DFT results

Lu2BiSbO8 [C2, No. 5] / HSE06 / calculated minimum direct band gap: 2.650 eV
LaCoSi2 [Cmcm, No. 63] / PBEsol / average DOS within approximately ±0.2 eV of the Fermi level: 0.589 states/eV per atom / spin polarisation in the vicinity of the Fermi level: 20.81 % / largest single-site spin moment (m_max): 0.416 Bohr magnetons
TaNbPt2S6Se2 [Cm, No. 8], under biaxial strain of -3% in the (001) plane / rVV10 / frequency of the lowest Γ-point optical mode (negative values denote imaginary frequencies): 66.13 cm^-1
BaSrCa2O2Te2 [P3m1, No. 156], (0001) biaxial strain, ε∥ = +3.6%, ε⊥ = 0 / B3PW91 / calculated energy gap: 3.27 eV
La2PtPb3 [Imm2] / r2SCAN / E_f: -0.63 eV atom⁻¹
spinel cadmium gallate / r2SCAN (remark: without LO-TO splitting) / ω_max(Γ): 720 cm^-1
Al2AsSb [P-4m2, No. 115] / r²SCANh / average volume per atom: 25.9 A^3/atom
LaCo2B2 [Fddd, No. 70], lattice fixed to that of YCo2B2 / r²SCAN+rVV10 (remark: doubtful: the average over energy may be far from the value at the Fermi level itself, and can even change the other way) / average DOS within approximately ±0.2 eV of the Fermi level: 0.404 states/eV per atom
KMg4SbBi2 [P4/mmm], +2.4% uniaxial strain along [001], other dimensions held / PBEsol / strain-induced change in total energy: 1.931 meV per atom / stress along the uniaxial loading direction (positive for tension): 0.804 GPa
Sc2GaSi2 [P4/mbm, No. 127] / LDA / calculated energy gap: 0.00 eV
K2Pb2S3 [C2/m, No. 12] / LC-ωPBE / elastic Debye temperature θD: 155.3 K
SrCoSi6 [P4/mmm, No. 123] / PBEsol (remark: without LO-TO splitting) / ω_max(Γ): 456 cm^-1
Al3GaO4 [P1, No. 1], uniaxial strain ε = -2.4% along [001] / GW (G0W0 from HSE06) / calculated energy gap: 4.54 eV
ZrPdSn [F-43m, No. 216] / PET-OMAD-S (machine-learned potential) / average volume per atom: 20.9 A^3/atom; vs measured: volume 21.05 Å³/atom (diffraction)
Sn4S5 [I4/m, No. 87], under biaxial strain of +2.4% in the (110) plane / PET-OMAD-S (machine-learned potential) / average volume per atom: 24.3 A^3/atom
NiPdAg2O4 [P2/m, No. 10], under biaxial strain of -1% in the (001) plane / r2SCAN (remark: without LO-TO splitting) / ω_max(Γ): 645 cm^-1